At the SevenNet-0 (machine-learned potential) level, ordered AlSe0.5S0.5 [Pmn2_1, #31] (remark: doubtful: it relaxed to a cell whose proportions differ from the given one's by over 8%) shows a shear modulus (Hill average) of 11.26 GPa, a Young's modulus (Hill average) of 28.09 GPa, a Poisson's ratio (Hill average) of 0.247, a longitudinal speed of sound in a polycrystal of 3.502 km/s, a transverse speed of sound in a polycrystal of 2.030 km/s and an elastic Debye temperature of 229.2 K.
According to DFT-LDA, B2NP [P-6m2, #187] has a hole mass (harmonic mean over directions) of 0.084 m_e.
According to HSE06@PBE, β-Si3N4 [P6_3/m, #176] ((11-20) in-plane biaxial strain of +1.6%) has a calculated band gap of 5.46 eV. As measured, unstrained Si3N4 (amorphous) has a band gap of 5.0 eV (approximate value).
At the EAM (force field) level, CoFe [Cmmm, #65] ((001) in-plane biaxial strain of -3%) shows a volume of 10.9 Å³/atom. In the lab, unstrained CoFe (Pm-3m) shows a volume of 11.66 Å³/atom (diffraction).
According to vdW-DF-cx, Hf2GeSiO8 [I-4, #82] (remark: doubtful: it includes the strain energy of another functional's geometry) has a formation energy of -3.02 eV/atom.
According to EAM (force field), Fe7Co [Im-3m, #229] ((001) in-plane biaxial strain of -1%) has a volume of 11.6 Å³/atom.
According to DFT-LDA, Tl2ZnBr4 [P2_1, #4] has a hole mass (harmonic mean over directions) of 0.969 m_e.
According to GW (G0W0 from PBE), HfZr2S3Se3 [P3m1, #156] ([11-20] axis strained uniaxially by -3%) has a calculated band gap of 0.94 eV.
According to PET-MAD-S 1.6 (machine-learned potential), BaAg2TiSe4 [I222, #23] ((001) in-plane biaxial strain of -2%) has a volume of 26.7 Å³/atom.
According to DFT (PBEsol), Cu2MnSn [Ama2, #40] (remark: not the ground state) has a formation energy of 0.09 eV/atom.
At the DFT (PBEsol) level, Y2InN3 [C2/c] shows a formation energy of -1.19 eV/atom.
At the r²SCAN+rVV10 level, MgGe2ZrO5 [P3m1] (+0.75% biaxial strain in the (0001) plane) (remark: without LO-TO splitting) shows a highest zone-center phonon of 720 cm-1.
According to PET-OMAD-S+D3(BJ) (machine-learned potential), InS [P6_3/mmc, #194] has a volume of 24.7 Å³/atom. In experiments on InS (Pnnm), the volume is 23.29 Å³/atom (diffraction).
According to DFT (PBE), CaCdCoAs2 [I-4m2, #119] has a magnetic moment of 0.00 μB/atom.
According to HSE06@PBE, TaNbO5 [P2_1/m, #11] ((001) in-plane biaxial strain of +1.5%) has a calculated band gap of 3.54 eV.
At the WC level, ordered Zr0.5Ti0.5O2 [P-4m2, #115] shows a calculated smallest direct gap of 2.429 eV. Experimentally, Zr0.5Ti0.5O2 (alloy, Pbcn) has a band gap of 3.65 eV (diffuse reflectance at room temperature).
According to SCAN, In2GaAl2Sb5 [Cm, #8] has an electron effective mass of 0.03 m_e.
At the PET-OMAD-S (machine-learned potential) level, W2MoSi4Ge2 [C2] shows a volume of 13.8 Å³/atom.
At the DFT (PBEsol) level, InGa3Al2N6 [P3m1, #156] shows a hole mass (harmonic mean over directions) of 0.698 m_e.
At the DFT-LDA level, HfZrN [Cmmm, #65] (at 4 gigapascals) shows a density of states at the Fermi level of 0.483 states/eV per atom.
At the PBE+D3(BJ) level, Ca5Ge3H [I4/mcm] shows a volume of 23.7 Å³/atom.
At the PET-OMat-S (machine-learned potential) level, IrCo2Ni [P2_1/m, #11] shows a shear modulus (Hill average) of 108.7 GPa, a Young's modulus (Hill average) of 276.5 GPa, a Poisson's ratio (Hill average) of 0.272, a longitudinal speed of sound in a polycrystal of 5.198 km/s, a transverse speed of sound in a polycrystal of 2.911 km/s and an elastic Debye temperature of 422.1 K.
According to DFT (PBE), Pr6MnPt7Cd16 [Fm-3m, #225] has a volume of 21.9 Å³/atom.
According to r2SCAN meta-GGA, LuOs2Si2 [I4/mmm, #139] ((100) in-plane biaxial strain of -3%) has a volume of 15.8 Å³/atom.